Computed values

Task: estimate the PBE result for the (100) ordered Hg0.8Zn0.2Te surface in I-4m2 (4.6 Å film).
Answer: calculated band gap 1.3 eV

Task: estimate the HSE06 result for a two-dimensional (2D) nanosheet of Ge4H (with Cl for the outermost H).
Answer: calculated band gap 0.7 eV

Q: What does PBE give for the (11-20) TiTaNbC3 surface in P3m1 (4.6 Å film)?
A: The calculated band gap is 0.0 eV.

Experimentally, In0.5Al0.5P (zincblende random alloy, F-43m) has a smallest direct gap of 2.6 eV (film, low-temperature optical absorption).
Q: What does HSE06@PBE give for CuPt-ordered In0.5Al0.5P?
A: The calculated band gap is 2.1 eV.

Task: estimate the PBEsol result for the (100) alpha-TiO surface in C2/m (7.9 Å film).
Answer: calculated band gap 0.0 eV

Measurements on LiMgP (F-43m) find a band gap of 2.3 eV (cubic MgAgAs type (C1b, half-Heusler), powder, 300 K, UV-Vis diffuse reflectance).
Task: estimate the GW (G₀W₀@PBE) result for half-Heusler LiMgP in F-43m.
Answer: calculated band gap 2.3 eV

Task: estimate the PW91 result for Sc3BiO6 in R3.
Answer: calculated band gap 3.0 eV

Q: What does PBE give for the (0001) MoSn2 surface in P6222 (4.9 Å film)?
A: The calculated band gap is 0.0 eV.

Experimentally, Cu2ZnSiSe4 (orthorhombic, wurtzite-derived, Pmn21) has a band gap of 2.2 eV.
Task: estimate the PBE result for kesterite-type Cu2ZnSiSe4.
Answer: calculated band gap 0.5 eV

Q: What does PBE give for the (110) Cs2YAgF6 surface in Fm-3m (10.0 Å film)?
A: The calculated band gap is 2.6 eV.

Q: What does PBEsol give for the (010) WRuP2 surface in Pmn21 (5.8 Å film)?
A: The calculated band gap is 0.0 eV.

Q: What does PBE give for CoPdSi2 in P21/m?
A: The calculated band gap is 0.0 eV.

Q: What does r2SCAN give for Ca5ZnO6 in P2/m?
A: The calculated band gap is 4.0 eV.

Task: estimate the PBEsol+D3(BJ) result for a two-dimensional (2D) nanosheet of ordered GaTe0.25Se0.75.
Answer: calculated band gap 1.7 eV

Task: estimate the PBE+D3(BJ) result for BiSbTe3 in R3m (remark: doubtful: the gap is so narrow that the bands may be crossed or inverted).
Answer: calculated band gap 0.1 eV

Q: What does LDA give for ordered Sn0.25Si0.75 in Pmma?
A: The calculated band gap is 0.0 eV.

Task: estimate the HSE06 result for a two-dimensional (2D) nanosheet of 1T-CrTe2 (1 layer).
Answer: calculated band gap 0.0 eV

Q: What does PBE give for Fe12SnPbBi2 in P-6m2?
A: The calculated band gap is 0.0 eV.

Task: estimate the PBEsol result for the (110) antifluorite K2PtCl6 surface (13.7 Å film).
Answer: calculated band gap 1.7 eV

Task: estimate the PBE result for the (11-20) PtIr surface in R-3m (5.5 Å film).
Answer: calculated band gap 0.0 eV

Task: estimate the PBE result for the (11-20) surface of Cd2MgSeTe2 in P3m1 (6.8 Å film).
Answer: calculated band gap 1.7 eV

Task: estimate the HSE06@PBE result for ordered In0.75Ga0.25Te in Pm.
Answer: calculated band gap 0.8 eV

Q: What does HSE06@PBE give for the (11-20) BaSrPI surface in R3m (6.9 Å film)?
A: The calculated band gap is 1.4 eV.

In the lab, bulk LuAu (CsCl type, Pm-3m) shows a band gap of 0 eV (a metal, no gap).
Task: estimate the WC result for the (110) B2 LuAu surface (15.0 Å film).
Answer: calculated band gap 0.0 eV

Task: estimate the HSE06 result for LiAgTaNbO6 in C2.
Answer: calculated band gap 3.9 eV

Q: What does PBE give for Heusler LiPd2Ga in Fm-3m?
A: The calculated band gap is 0.0 eV.

Task: estimate the HSE06@PBE result for a two-dimensional (2D) nanosheet of ordered In0.5Ga0.5Se in C2/m (3 layers).
Answer: calculated band gap 1.6 eV

Q: What does PBE give for the (010) surface of ScMnNi2P2 in Pmc21 (6.9 Å film)?
A: The calculated band gap is 0.0 eV.

Q: What does HSE06 give for the (10-10) surface of Pb2SnSeTe2 in P-3m1 (7.8 Å film)?
A: The calculated band gap is 1.1 eV.

Q: What does PBE give for HfZr4TaNbN7 in Cm?
A: The calculated band gap is 0.0 eV.

In experiments on MgZnO2 (alloy, P63mc), the band gap is 4.5 eV (film).
Q: What does PBE give for the (11-20) surface of MgZnO2 in P3m1 (8.2 Å film)?
A: The calculated band gap is 2.1 eV.

In the lab, WO2Cl2 (Cc) shows a band gap of 2.8 eV (UV-vis diffuse reflectance).
Task: estimate the PBEsol result for WO2Cl2 in Pmc21.
Answer: calculated band gap 1.8 eV